Simulation summary

r2SCAN run on cubic La3Po4Y [Pm-3m] finished: density = 7.824 g/cm³, average nearest-neighbour interatomic distance = 3.289 Å, cell length a = 6.579 Å, mean La–neighbor distance (6 nearest neighbors) = 3.289 Å, mean Y–neighbor distance (6 nearest neighbors) = 3.289 Å
PET-OMAD-S (machine-learned potential) run on tetragonal AlRh4(110) surface [I4/m], 16.9 Å film finished: surface energy γ = 2.65 J m-2
PET-OMat-S (machine-learned potential) run on Y3AuZn2 [P4/mmm] finished: atomic volume = 23.0 Å^3/atom
r2SCAN run on hexagonal AlNi2Ti [P6_3/mmc], point defect Tl_Al, 1 in 8 finished: N(E) within ~0.4 eV of E_F = 0.637 states/eV per atom
PBEsol run on hexagonal NiSn2Y6 [P-62m], neutral point defect Ni_Sn, 27-atom cell finished: average outward movement of the atoms coordinating the defect site = -0.095 Å, largest displacement of a host atom = 0.321 Å
PBEsol+D3(BJ) run on Ag3Ga2Al6 [R-3m], Pb substituting for Al (next to 9 Al and 3 Ga), 1 in 24 (remark: doubtful) finished: N(E) within ~0.4 eV of E_F = 0.338 states/eV per atom
r2SCAN run on Zr4Co24GaSi13 [P-6] finished: cell length a = 8.989 Å, c-axis length = 7.124 Å
PBEsol run on GdF3 [Pnma] finished: heat of formation = -4.10 eV per atom [expt.: formation enthalpy = -404 kcal/mol (298 K)]
r2SCAN run on Pt4Au [I4/m] finished: N(E) within ~0.2 eV of E_F = 1.317 states/eV per atom
TM run on TiNi2Si6 [P-3m1], (10-10) surface, 9.6 Å film finished: N(E) within ~0.2 eV of E_F = 0.405 states/eV per atom
PBEsol run on monoclinic La2O7Si2 [C2/m] finished: atomic volume = 14.5 Å^3/atom [expt.: La2O7Si2 (P-1): volume = 13.17 Å³/atom (diffraction)]
PBEsol run on orthorhombic Cl3Cs2F2Zn [Amm2] finished: heat of formation = -1.77 eV per atom
r2SCAN run on orthorhombic CSi4 [Imm2], point defect As_Si (site 2 of 5), 1 in 40 finished: ΔE_sub = 1.35 eV
WC run on trigonal CaNi3Sr(11-20) surface [P3m1], 8.0 Å film (remark: doubtful: it includes the strain energy of another functional's geometry) finished: surface energy γ = 1.30 J m-2
HSE06 run on tetragonal Au9Mg2Mn [P4/mmm], neutral point defect Au_Mg, 24-atom cell finished: N(E) within ~0.4 eV of E_F = 0.241 states/eV per atom, spin polarization near the Fermi level = -7.39 %, M_tot per cell = 9.586 μB, highest spin moment of any atom = 4.593 μB
OFR2 run on rhombohedral Cd4S4TeZn [R3m] finished: calculated energy separation between the highest filled and lowest empty states = 0.000 eV
HSE06 run on tetragonal GaHfSc2 [P4/mmm] (remark: doubtful) finished: average v_F = 3.680 10⁵ m/s
r2SCAN run on tetragonal CaCo2N2 [I4/mcm] (remark: doubtful: the cell is unstable against strain in DFT) finished: single-crystal elastic constant C11 = 134.6 GPa, single-crystal elastic constant C12 = 484.4 GPa, single-crystal elastic constant C13 = 27.10 GPa, single-crystal elastic constant C33 = 87.01 GPa, single-crystal elastic constant C44 = 2.92 GPa
r2SCAN0 run on orthorhombic AsBaBiCaCd [Cmc2_1] finished: calculated E_gap = 1.66 eV
PBEsol run on Mg2ZnZr2, (001)-oriented film, about 10 Å thick (on the ordered crystal's own axes) finished: workfunction = 2.97 eV
MACE-MPA-0 (machine-learned potential) run on TiFe4In [F-43m], W substituting for Ti, 1 in 4 finished: ΔE_sub = 1.60 eV
revTPSS run on trigonal Be3Cd2Se3Te3Zn(10-10) surface [P31m], 18.3 Å film finished: valence band maximum below the vacuum level = 5.38 eV
r2SCAN run on trigonal S5Te3Zn8 [P3m1], point defect Cd_Zn (site 6 of 8), 1 in 32 finished: ΔE_sub = 0.18 eV
r2SCAN run on cubic LuMoO6Ra2(110) surface [Fm-3m], 5.9 Å film finished: average nearest-neighbour interatomic distance = 2.090 Å, film thickness measured between the outermost atomic centers = 5.189 Å, separation of the closest pair of atoms = 1.770 Å
r2SCAN+D3(BJ)-ATM run on Cs2VF4 [I4/mmm], (100) surface, 8.5 Å film (remark: not the ground state; doubtful: it includes the strain energy of another functional's geometry) finished: surface energy γ = 0.49 J m-2
PBEsol run on Tl2MnSnCl6 [R-3], (11-20) surface, 14.8 Å film (remark: not the ground state) finished: surface energy γ = 0.12 J m-2
r2SCAN run on orthorhombic Ga4NiSr2Zn3 [C222], point defect Hg_Ga (site 1 of 3), 1 in 12 finished: ΔE_sub = 0.29 eV
r2SCAN run on tetragonal F2O3Sr2Ti(100) surface [P4/nmm], 3.8 Å film finished: calculated smallest direct gap = 4.381 eV
MACE-MPA-0+D3(BJ) (machine-learned potential) run on monoclinic AgCdInSe3(010) surface [Cm], 4.3 Å film finished: surface energy γ = 0.40 J m-2
SOGGA run on triclinic AsIn8N4P2Sb [P1] finished: N(E) within ~0.4 eV of E_F = 0.188 states/eV per atom
r2SCAN run on trigonal AlC2W [P3m1], neutral point defect C_Al, 36-atom cell finished: N(E) within ~0.4 eV of E_F = 0.289 states/eV per atom
r2SCAN run on EuMg2, (10-10)-oriented film, about 11 Å thick, with Ca for the outermost Eu finished: magnetic moment = 1.30 Bohr magnetons per atom